Calculated properties

monoclinic Cu₂GeS₃ (#9)
functional: r2SCAN+rVV10
mean atomic volume: 18.1 Å³/atom

rhombohedral Mg₃Li₂Cl₈ (#166)
functional: DFT-HSE06
calculated bandgap: 6.51 eV

orthorhombic Y₂P₄O₁₃ (#20)
functional: DFT-r2SCAN
shear modulus μ: 36 GPa
modulus of elasticity: 94 GPa

NaCuO2 (C2/m)
functional: DFT-HSE06
calculated direct band gap: 2.91 eV

hexagonal RhB
functional: DFT-r2SCAN
shear modulus μ: 114 GPa
modulus of elasticity: 302 GPa

trigonal BeCaSbH (#156)
functional: DFT-HSE06
calculated direct band gap: 2.50 eV

monoclinic SnZnAsP (001) surface (#9)
functional: r2SCAN+rVV10
surface formation energy: 0.96 J/m^2

BaAl4O7 (C2/c)
functional: DFT-r2SCAN
B_0: 108 GPa

monoclinic Fe₂Gd₂CP₂ (#12)
functional: DFT-r2SCAN
enthalpy of formation: -0.86 eV per atom

monoclinic PtV₅ (111̄) surface (#12)
functional: DFT-r2SCAN
surface formation energy: 2.94 J/m^2

V8Al3 (C2/m)
functional: r2SCAN+DMFT at 600 K with a fixed double counting, paramagnetic
DMFT bandgap E_g in the PM phase: 0.0 eV
correlation-induced mass enhancement calculated with DMFT: 1.29
DMFT Sommerfeld coefficient per mole of formula units: 33.1 mJ/(mol K²)
largest DMFT instantaneous local moment m_inst along the spin quantisation axis: 1.87 μB
largest dynamically screened local magnetic moment along a single axis in the paramagnetic phase (DMFT): 0.28 μB

monoclinic PdZnLa₂O₆ (#14)
functional: the RPA on the bulk modulus (on r2SCAN's orbitals)
RPA bulk modulus: 156.7 GPa

hexagonal In₂CaP₂ (#194)
functional: r2SCAN+rVV10
net magnetic moment μ: 0.00 Bohr magnetons per atom

orthorhombic PtCoTi (#63)
functional: the RPA on formation and cohesion (on r2SCAN's orbitals)
E_coh (RPA): 5.41 eV per atom

spinel In₂ZnO₄ (#227)
functional: DFT-r2SCAN
shear modulus μ: 64 GPa
modulus of elasticity: 170 GPa

hexagonal Bi₂BeTi₆ (#189)
functional: DFT-r2SCAN
shear modulus μ: 60 GPa
modulus of elasticity: 150 GPa

Mn2V3O8 (P63mc)
functional: DFT-r2SCAN
max. atomic moment: 3.87 μB
μ_0M: 0.00 T
magnetic energy difference ΔE = E_other − E_FM (lowest-energy other order): -23 meV per magnetic atom

Sm2MgRh2 (Immm)
functional: the Hubbard-I limit (on PBEsol, with multiplets scaled to measurement)
unoccupied 4f level position (E_F = 0): 1.20 eV
lanthanide valence in the Hubbard-I approximation: 3

NdRhIn2 (Cmcm)
functional: DFT-r2SCAN
enthalpy of formation: -0.73 eV per atom

tetragonal Ga₅Rh₆ (#139)
functional: DFT-r2SCAN
mean atomic volume: 13.6 Å³/atom

triclinic C₁₁H₁₅BF₂ (010) surface (#2)
functional: r2SCAN+rVV10
surface formation energy: 0.15 J/m^2

tetragonal Rh₂CuO₄ (101) surface
functional: DFT-r2SCAN
work function Φ: 5.12 eV

tetragonal Cs₂PBr₅ (101) surface (#107)
functional: DFT-r2SCAN
surface formation energy: 0.08 J/m^2

cubic ordered VW₀.₅Mo₀.₅ (#216)
functional: DFT-r2SCAN
mean atomic volume: 14.5 Å³/atom

defect chalcopyrite Ga₂ZnTe₄
functional: r2SCAN's harmonic phonons, and in part a learned potential's expansion of a structure that it relaxed and DFT didn't
zero-point renormalization of the band gap (r2SCAN phonons): -51 meV
band gap renormalization at 300 K relative to the static lattice (r2SCAN phonons): -164 meV
rate of band-gap change with temperature around 300 K, using r2SCAN lattice dynamics: -0.480 meV/K

tetragonal SnNi₂Sc₂ (#127)
functional: DFT-r2SCAN
mean atomic volume: 16.8 Å³/atom
observed: volume 17.00 Å³/atom (diffraction)

cubic Mg₂GeO₄ (#227)
functional: a learned potential, quasi-harmonic to first order, on a structure that the potential relaxed and DFT didn't
axial thermal expansivity (1/c)(dc/dT) at 300 K from an ML potential: 6.4 ×10⁻⁶ K⁻¹

CaPt2B (P6222), (11-21) surface
functional: DFT-r2SCAN
surface formation energy: 1.40 J/m^2

rhombohedral FeMn₂SbO₆ (#146)
functional: r2SCAN+U
mean atomic volume: 11.4 Å³/atom

rhombohedral Al₄Ir₂Mn (112̄0) surface (#166)
functional: DFT-r2SCAN
work function Φ: 4.72 eV

NiAs-type MnSe
functional: DFT-r2SCAN
B_0: 70 GPa

rhombohedral ordered ZnSe₀.₅S₀.₅ (#160)
functional: DFT-r2SCAN
shear modulus μ: 33 GPa
modulus of elasticity: 85 GPa